Crystal	Space group	Functional	Result	measured
RuSn2	I4/mcm, No. 140	r²SCAN	volume 19.6 Å³/atom	volume 19.37 Å³/atom (diffraction)
Pu2SeF4	R-3m, No. 166	r2SCAN+U	mean Bader charge (Pu) 2.22 e; mean Bader charge (Se) -1.25 e; mean Bader charge (F) -0.80 e	-